| Formula | Symmetry | Case | observed | Functional | Remark | Volume [Å³ per atom] |
|---|---|---|---|---|---|---|
| YCr2Si2 | I4/mmm | -1% biaxial strain in the (001) plane | - | TM | - | 15.7 |
| B2 NiMn | Pm-3m | - | volume 13.23 Å³/atom (diffraction) | OFR2 | - | 12.0 |
| MnPd4 | P-1 | +0.5% axial strain in the [010] direction | - | PET-OMat-S (machine-learned potential) | - | 15.2 |
| TaS2 | R-3m | under 6 GPa | TaS2 (Fmm2) at ambient pressure: volume 35.06 Å³/atom (diffraction) | DFT-LDA | - | 17.0 |
| MgZrAu | P-62m | - | - | DFT-LDA | - | 18.9 |
| 1T-TaTe2 | P-3m1 | - | TaTe2 (C2/m): volume 26.32 Å³/atom (diffraction) | r2SCAN+rVV10 | - | 27.6 |
| Mg2CdGeS4 | Cm | (001) plane strained biaxially by +1% | - | r2SCAN+rVV10 | - | 19.1 |
| V2Se | P4/nmm | +1.6% axial strain in the [001] direction | - | r2SCAN+D3(BJ) | - | 15.7 |
| Al2Pt3Cu2 | R3m | - | - | GGA-PBEsol | - | 13.9 |
| NaLi2AgI4 | I-42m | - | - | HSE | - | 36.5 |
| Zr3Rh2PdAlIn2 | Amm2 | - | - | PET-OMAD-S (machine-learned potential) | - | 18.1 |
| Ba4Pt | Pm-3m | (001) plane strained biaxially by -0.75% | - | HISS | - | 52.7 |
| Sc6WO12 | R-3 | - | volume 11.64 Å³/atom (diffraction) | r²SCAN | - | 11.4 |
| C26H8Br2F14N2O4 | P-1 | under 2 GPa | C26H8Br2F14N2O4 (P-1) at ambient pressure: volume 11.57 Å³/atom (100 K, diffraction) | rVV10 | - | 10.2 |
| InN | - | - | volume 15.39 Å³/atom (diffraction) | optPBE-vdW | - | 16.2 |
| Pb2TiBiSe6 | R-3 | (0001) plane strained biaxially by -3% | - | SevenNet-l3i5 (machine-learned potential) | - | 27.7 |
| Ir8Te5S7 | P1 | -2.4% biaxial strain in the (001) plane | - | PET-MAD-S 1.6 (machine-learned potential) | - | 18.3 |
| V3MoC4 | Imma | - | - | r²SCAN | - | 9.3 |
| NaPbLaBr6 | P3 | - | - | GGA-PBEsol | - | 28.0 |
| rutile TiO2 | - | - | volume 10.38 Å³/atom (diffraction) | GGA-PBEsol | - | 10.3 |
| TaP | Cmcm | (001) plane strained biaxially by -2% | - | SevenNet-0 (machine-learned potential) | doubtful: it relaxed to a cell whose proportions differ from the given one's by over 8% | 15.1 |
| NiAgF4 | Cmmm | - | - | vdW-DF-C09 | - | 12.9 |
| Pb3STeSe | C2/m | (100) plane strained biaxially by +1.2% | - | HSE | - | 30.4 |
| Cu3AsS4 | P-43m | (001) plane strained biaxially by -0.8% | unstrained Cu3AsS4 (Pmn21): volume 18.46 Å³/atom (diffraction) | r²SCAN | - | 18.1 |
| B3AlP3As | Pmm2 | - | - | r²SCAN | - | 14.1 |
| InNi8CuSn2 | P3m1 | - | - | HISS | - | 12.6 |
| W3Co2Al3 | P-62m | (11-20) plane strained biaxially by +1.2% | - | SOGGA | - | 14.2 |
| BiGaSO6 | P312 | - | - | DFT-LDA | - | 11.1 |
| ordered Sc0.4In0.2Al0.4N | P-1 | - | - | SevenNet-l3i5+D3(BJ) (machine-learned potential) | - | 10.5 |
| ordered Cd0.5Zn0.5PbO2 | Imm2 | under 2.5 GPa | - | GGA-PBEsol | - | 16.6 |
| ScHfIn | P4/nmm | - | - | r²SCAN | - | 23.6 |
| CuAsSe4 | I-4 | - | - | PET-OMAD-S (machine-learned potential) | - | 24.8 |